HfSn<sub>2</sub>S<sub>5</sub>Se (Cm), ε_[001] = -3%, uniaxial
functional: r2SCAN+D3(BJ)
a-axis lattice constant: 13.78 Å
unit cell dimension b: 3.675 Å
cell parameter along the c axis: 8.540 Å
density: 5.195 g/cm^3
avg. NN distance r<sub>NN</sub>: 2.561 Å
shortest bond length from S to its first coordination sphere: 2.523 Å

LaIr2B2N (I4/mmm), -0.8% uniaxial strain along [001]
functional: DFT (r2SCAN)
a-axis lattice constant: 3.904 Å
cell parameter along the c axis: 10.05 Å
density: 12.12 g/cm^3
avg. NN distance r<sub>NN</sub>: 1.933 Å
shortest bond length from N to its first coordination sphere: 1.471 Å
d<sub>max</sub> from N to its first coordination shell: 1.471 Å

KCaI<sub>2</sub>Br (P1), (001) biaxial strain, ε = +1%
functional: DFT (r2SCAN)
a-axis lattice constant: 7.961 Å
unit cell dimension b: 8.082 Å
cell parameter along the c axis: 8.808 Å
density: 3.214 g/cm^3
avg. NN distance r<sub>NN</sub>: 3.080 Å
shortest bond length from Ca to its first coordination sphere: 2.923 Å

Cu2Ga2Se3S (C2)
functional: hybrid DFT (HSE06)
a-axis lattice constant: 12.26 Å
unit cell dimension b: 5.590 Å
cell parameter along the c axis: 5.566 Å
density: 5.215 g/cm^3
avg. NN distance r<sub>NN</sub>: 2.351 Å
conventional unit-cell parameter β: 116.6 deg

Ca<sub>4</sub>La<sub>4</sub>IrRu (I4/mmm), (001) biaxial strain, ε = -1%
functional: DFT (r2SCAN)
a-axis lattice constant: 7.784 Å
cell parameter along the c axis: 11.93 Å
density: 4.638 g/cm^3
avg. NN distance r<sub>NN</sub>: 3.005 Å
shortest bond length from Ru to its first coordination sphere: 2.714 Å
d<sub>max</sub> from Ru to its first coordination shell: 3.011 Å

ordered PbHg<sub>2</sub>Se<sub>1.5</sub>S<sub>1.5</sub> (P1)
functional: DFT (r2SCAN)
a-axis lattice constant: 6.824 Å
unit cell dimension b: 6.995 Å
cell parameter along the c axis: 8.116 Å
density: 7.278 g/cm^3
avg. NN distance r<sub>NN</sub>: 2.610 Å
shortest bond length from S to its first coordination sphere: 2.545 Å

YCo<sub>2</sub>Ge<sub>2</sub> (I4/mmm)
functional: DFT (r2SCAN)
a-axis lattice constant: 3.923 Å
cell parameter along the c axis: 10.08 Å
density: 7.533 g/cm^3
avg. NN distance r<sub>NN</sub>: 2.463 Å
shortest bond length from Ge to its first coordination sphere: 2.313 Å
d<sub>max</sub> from Ge to its first coordination shell: 2.591 Å
lab value: a = 3.97, c = 10.06 Å (ThCr2Si2-type tetragonal, 300 K, powder x-ray diffraction)

MgZrTiO5 (Cmc21), at 2 GPa
functional: DFT (r2SCAN)
a-axis lattice constant: 3.860 Å
unit cell dimension b: 10.02 Å
cell parameter along the c axis: 10.14 Å
density: 4.123 g/cm^3
avg. NN distance r<sub>NN</sub>: 1.940 Å
shortest bond length from Ti to its first coordination sphere: 1.803 Å

MgYZn<sub>2</sub>In (I-4m2)
functional: DFT (r2SCAN)
a-axis lattice constant: 4.269 Å
cell parameter along the c axis: 11.42 Å
density: 5.729 g/cm^3
avg. NN distance r<sub>NN</sub>: 2.674 Å

AuHS (Aem2)
functional: rVV10
a-axis lattice constant: 4.824 Å
unit cell dimension b: 7.295 Å
cell parameter along the c axis: 6.331 Å
density: 6.857 g/cm^3
avg. NN distance r<sub>NN</sub>: 1.695 Å
average nearest-neighbor distance for sulfur atoms: 1.369 Å

Ti<sub>4</sub>In<sub>3</sub> (P6/mmm)
functional: DFT-PBEsol
a-axis lattice constant: 5.488 Å
cell parameter along the c axis: 4.975 Å
density: 6.857 g/cm^3
avg. NN distance r<sub>NN</sub>: 2.658 Å

Nb<sub>2</sub>Au (P-1)
functional: DFT (r2SCAN)
a-axis lattice constant: 3.443 Å
unit cell dimension b: 5.505 Å
cell parameter along the c axis: 6.187 Å
density: 11.88 g/cm^3
avg. NN distance r<sub>NN</sub>: 2.793 Å
Nb–neighbour distance averaged over the 10 closest atoms: 2.896 Å

Cd<sub>4</sub>SnS<sub>5</sub> (I4/mmm)
functional: DFT (r2SCAN)
a-axis lattice constant: 3.918 Å
cell parameter along the c axis: 27.47 Å
density: 5.740 g/cm^3
avg. NN distance r<sub>NN</sub>: 2.707 Å
shortest bond length from S to its first coordination sphere: 2.690 Å
d<sub>max</sub> from S to its first coordination shell: 2.835 Å

YTeBr (Pmmn), (001) biaxial strain, ε = +1%
functional: HSE06+D3
a-axis lattice constant: 4.264 Å
unit cell dimension b: 6.139 Å
cell parameter along the c axis: 8.227 Å
density: 4.571 g/cm^3
avg. NN distance r<sub>NN</sub>: 2.901 Å
shortest bond length from Y to its first coordination sphere: 2.814 Å

Ca<sub>2</sub>VO<sub>3</sub> (Immm), ε_[010] = +1.6%, uniaxial
functional: hybrid DFT (HSE06)
a-axis lattice constant: 3.258 Å
unit cell dimension b: 4.709 Å
cell parameter along the c axis: 9.738 Å
density: 3.980 g/cm^3
avg. NN distance r<sub>NN</sub>: 2.254 Å
shortest bond length from O to its first coordination sphere: 2.214 Å

KLiPdCl6 (P312), -0.8% biaxial strain in the (11-20) plane
functional: DFT (r2SCAN)
a-axis lattice constant: 6.300 Å
cell parameter along the c axis: 6.888 Å
density: 2.542 g/cm^3
avg. NN distance r<sub>NN</sub>: 2.439 Å
shortest bond length from Cl to its first coordination sphere: 2.331 Å
d<sub>max</sub> from Cl to its first coordination shell: 2.536 Å

BeCdZn2S4 (R3m), -3% biaxial strain in the (0001) plane
functional: DFT (r2SCAN)
a-axis lattice constant: 3.674 Å
cell parameter along the c axis: 38.54 Å
density: 4.206 g/cm^3
avg. NN distance r<sub>NN</sub>: 2.253 Å
shortest bond length from S to its first coordination sphere: 2.080 Å
d<sub>max</sub> from S to its first coordination shell: 2.493 Å

ordered Sn<sub>0.75</sub>Ge<sub>0.25</sub>O<sub>2</sub> (R-3)
functional: DFT (r2SCAN)
a-axis lattice constant: 6.998 Å
cell parameter along the c axis: 8.841 Å
density: 7.396 g/cm^3
avg. NN distance r<sub>NN</sub>: 1.968 Å

FeZnSn<sub>2</sub>O<sub>6</sub> (R3)
functional: DFT-PBEsol
a-axis lattice constant: 5.322 Å
cell parameter along the c axis: 14.06 Å
density: 6.568 g/cm^3
avg. NN distance r<sub>NN</sub>: 2.035 Å

M'-LuTaO<sub>4</sub> (P2/c), (100) biaxial strain, ε = -2.4%
functional: DFT (r2SCAN)
a-axis lattice constant: 5.124 Å
unit cell dimension b: 5.296 Å
cell parameter along the c axis: 5.107 Å
density: 10.11 g/cm^3
avg. NN distance r<sub>NN</sub>: 1.958 Å
shortest bond length from Ta to its first coordination sphere: 1.867 Å
lab value: LuTaO4 (M'-type fergusonite, P2/a, P2/c): a = 5.237, b = 5.424, c = 5.058 Å (ceramic, P2/a setting, powder XRD, on the paper's own axes); unstrained LuTaO4 (phase not stated): density 9.75 g/cm³

ScInS<sub>3</sub> (Cmc2<sub>1</sub>)
functional: r2SCAN+D3(BJ)
a-axis lattice constant: 3.867 Å
unit cell dimension b: 19.00 Å
cell parameter along the c axis: 6.325 Å
density: 3.658 g/cm^3
avg. NN distance r<sub>NN</sub>: 2.470 Å

CdSnPAs (I2<sub>1</sub>2<sub>1</sub>2<sub>1</sub>)
functional: DFT (r2SCAN)
a-axis lattice constant: 6.000 Å
unit cell dimension b: 6.062 Å
cell parameter along the c axis: 11.83 Å
density: 5.204 g/cm^3
avg. NN distance r<sub>NN</sub>: 2.568 Å
shortest bond length from P to its first coordination sphere: 2.541 Å

Li<sub>7</sub>TaO<sub>6</sub> (R3), ε_[0001] = -1.2%, uniaxial
functional: DFT (r2SCAN)
a-axis lattice constant: 5.535 Å
cell parameter along the c axis: 14.40 Å
density: 4.244 g/cm^3
avg. NN distance r<sub>NN</sub>: 1.915 Å
shortest bond length from O to its first coordination sphere: 1.855 Å
d<sub>max</sub> from O to its first coordination shell: 2.068 Å

SrBi2ZrO6 (R3), at 4 GPa
functional: DFT (r2SCAN)
a-axis lattice constant: 5.982 Å
cell parameter along the c axis: 14.59 Å
density: 7.636 g/cm^3
avg. NN distance r<sub>NN</sub>: 2.175 Å

Rb2CuAuC4 (Pmmm), at 1 GPa
functional: hybrid DFT (HSE06)
a-axis lattice constant: 4.919 Å
unit cell dimension b: 5.161 Å
cell parameter along the c axis: 7.981 Å
density: 3.929 g/cm^3
avg. NN distance r<sub>NN</sub>: 1.905 Å
shortest bond length from C to its first coordination sphere: 1.232 Å

MgCN<sub>2</sub> (P6<sub>3</sub>/mmc)
functional: DFT (r2SCAN)
a-axis lattice constant: 3.254 Å
cell parameter along the c axis: 9.422 Å
density: 2.473 g/cm^3
avg. NN distance r<sub>NN</sub>: 1.467 Å
shortest bond length from C to its first coordination sphere: 1.226 Å
d<sub>max</sub> from C to its first coordination shell: 1.226 Å

TiSe (P6<sub>3</sub>/mmc)
functional: DFT-PBEsol
a-axis lattice constant: 3.358 Å
cell parameter along the c axis: 6.760 Å
density: 6.381 g/cm^3
avg. NN distance r<sub>NN</sub>: 2.572 Å
shortest bond length from Se to its first coordination sphere: 2.572 Å
d<sub>max</sub> from Se to its first coordination shell: 2.572 Å
lab value: a = 3.559, c = 6.22 Å (diffraction)

La<sub>3</sub>AlC (Pm-3m)
functional: DFT (r2SCAN)
a-axis lattice constant: 5.219 Å
density: 5.324 g/cm^3
avg. NN distance r<sub>NN</sub>: 2.826 Å
Al–neighbour distance averaged over the 12 closest atoms: 3.690 Å

ordered Hf<sub>0.5</sub>Zr<sub>0.5</sub>S<sub>2</sub> (P-3m1), (0001) biaxial strain, ε = +1.5%
functional: r2SCAN+D3(BJ)
a-axis lattice constant: 3.699 Å
cell parameter along the c axis: 11.62 Å
density: 4.798 g/cm^3
avg. NN distance r<sub>NN</sub>: 2.560 Å
shortest bond length from S to its first coordination sphere: 2.552 Å
d<sub>max</sub> from S to its first coordination shell: 2.569 Å

delafossite AgAlO2 (R-3m), +0.8% biaxial strain in the (0001) plane
functional: DFT (r2SCAN)
a-axis lattice constant: 2.902 Å
cell parameter along the c axis: 18.34 Å
density: 6.212 g/cm^3
avg. NN distance r<sub>NN</sub>: 1.971 Å
shortest bond length from O to its first coordination sphere: 1.925 Å
d<sub>max</sub> from O to its first coordination shell: 2.109 Å
lab value: unstrained AgAlO2 (R-3m): a = 2.89, c = 18.27 Å

ordered SrAg<sub>4</sub>Zn<sub>0.5</sub>Hg<sub>0.5</sub> (P-6m2)
functional: DFT-PBEsol
a-axis lattice constant: 5.692 Å
cell parameter along the c axis: 8.969 Å
density: 8.606 g/cm^3
avg. NN distance r<sub>NN</sub>: 2.838 Å

LiCuSc<sub>2</sub>Se<sub>4</sub> (I-42m)
functional: hybrid DFT (HSE06)
a-axis lattice constant: 5.935 Å
cell parameter along the c axis: 11.55 Å
density: 3.889 g/cm^3
avg. NN distance r<sub>NN</sub>: 2.514 Å